DFT results

When HfZr3O8 in I-42m, no. 121 ((110)-plane biaxial strain: +1.5%) is calculated with PBEsol, the ΔE vs. the undeformed cell is 4.218 meV atom⁻¹ and the mean in-plane normal stress in the tension-positive convention is 3.858 GPa.
When HfZrO4 in Pc, no. 7 (+1% equibiaxial strain in (010), other strain components zero) is calculated with r2SCAN, the calculated Eg (direct) is 4.404 eV.
We ran PBEsol on TiZrO4 in Pmmn, no. 59 (remark: doubtful: it includes the strain energy of another functional's geometry) and found that its formation energy is -3.21 eV per atom. In the lab, TiZrO4 (Pbcn) shows a formation enthalpy of -2024.1 kJ/mol (298 K).
We ran PET-MAD-S 1.6 (machine-learned potential) on Cd6SeTe5 in Cmmm, no. 65 and found that its lowest optical phonon frequency at Γ (imaginary shown as negative) is -37.32 cm⁻¹.
When ZnPtF6 in R-3 (on the lattice of NiPtF6) is calculated with PBE, the polycrystalline shear modulus in the Voigt-Reuss-Hill approximation is 24.43 GPa, the polycrystalline Young's modulus (Hill) is 61.48 GPa, the elastic stiffness c11 is 65.62 GPa, the elastic stiffness c12 is 13.20 GPa and the elastic stiffness c13 is 40.86 GPa.
When Cu3N in Pm-3m, no. 221 is calculated with HSE06, the calculated Eg (direct) is 1.630 eV. Experimentally, Cu3N (Pm-3m) has a smallest direct gap of 1.77 eV (direct Tauc gap, N-rich film sputtered in N2+Ar at 3.5 Pa, surface oxidised, transmission).
When CoPd in P-3m1, no. 164 is calculated with PBE, the cell volume per atom is 13.3 A^3/atom.
We ran GFN1-xTB (tight binding) on Sn3Ge7 in R3m, no. 160 (remark: without LO-TO splitting) and found that its highest phonon wavenumber at q = 0 (without LO–TO splitting) is 248 cm⁻¹.
When RbNa5S6 in Amm2, no. 38 ((010)-plane biaxial strain: +1.5%) is calculated with LDA, the cell volume per atom is 23.0 A^3/atom.
We ran PBEsol on an ultrathin sheet of H2CdO2 (biaxial strain ε∥ = -1%) (remark: without LO-TO splitting) and found that its highest phonon wavenumber at q = 0 (without LO–TO splitting) is 3775 cm⁻¹.
When Fe2Co3Ga in P4/mmm, no. 123 ((100)-plane biaxial strain: -3%) is calculated with PET-OMat-S (machine-learned potential), the cell volume per atom is 11.5 A^3/atom.
When HgGa2Te4 in I-4, no. 82 is calculated with LDA, the calculated band-gap energy is 0.54 eV.
When SnMoS2Se2 in P-6m2, no. 187 is calculated with PBE+D3(BJ), the cell volume per atom is 20.7 A^3/atom.
When InGa2P3 in R3, no. 146 is calculated with PBE, the cell volume per atom is 22.6 A^3/atom.
We ran rev-vdW-DF2 on CdZnO2 in P4mm (on the lattice of CdSnO2) and found that its density of states within about 0.2 eV of the Fermi energy is 0.170 states/eV per atom and its mean magnitude of the group velocity on the Fermi surface is 3.808 10⁵ m/s.
When ScTaO4 in Cmc2_1, no. 36 is calculated with PBEsol, the cell volume per atom is 12.7 A^3/atom.
When RuO4 in C2/c, no. 15 ((100)-plane biaxial strain: +0.75%) is calculated with PET-MAD-S 1.6+D3(BJ) (machine-learned potential), the cell volume per atom is 15.3 A^3/atom.
When VMoN2 in P3m1, no. 156 ((0001)-plane biaxial strain: -1.5%) is calculated with PBEsol, the cell volume per atom is 8.9 A^3/atom.
We ran rSCAN on HfNF in F-43m, no. 216 and found that its VRH Poisson's ratio is 0.321, its polycrystalline longitudinal elastic wave velocity vl is 5.905 km s⁻¹, its polycrystalline shear wave velocity is 3.032 km s⁻¹ and its Debye characteristic temperature from elastic data is 452.8 K.
We ran HSE06@PBE on ZnTe in F-43m, no. 216 ((001)-plane biaxial strain: +1.5%) and found that its calculated band-gap energy is 2.05 eV. Experiment gives unstrained ZnTe (F-43m) a band gap of 2.2 eV (approximate).
We ran PBEsol on MgZn2O3 in Cc, no. 9 (-3% strain applied along the [001] axis) and found that its longest Zn–neighbour distance in the first coordination sphere is 1.992 Å and its average Poisson strain is 1.050 %.
We ran PBEsol on gamma′-Co4N (under +3.38% shear between [001] and [110]) and found that its density of states within about 0.2 eV of the Fermi energy is 1.369 states/eV per atom, its spin polarization near EF is -80.45 % and its largest local spin magnetic moment μ_spin is 1.926 μ_B. Measurements on Co4N (Pm-3m) find an ordered moment of 1.48 μB (film, for Co, 300 K, XMCD).
We ran PET-OMAD-S (machine-learned potential) on rutile-type IrO2 and found that its bulk modulus is 287 GPa.
We ran LDA on InBN2 in P3m1, no. 156 and found that its cell volume per atom is 10.2 A^3/atom.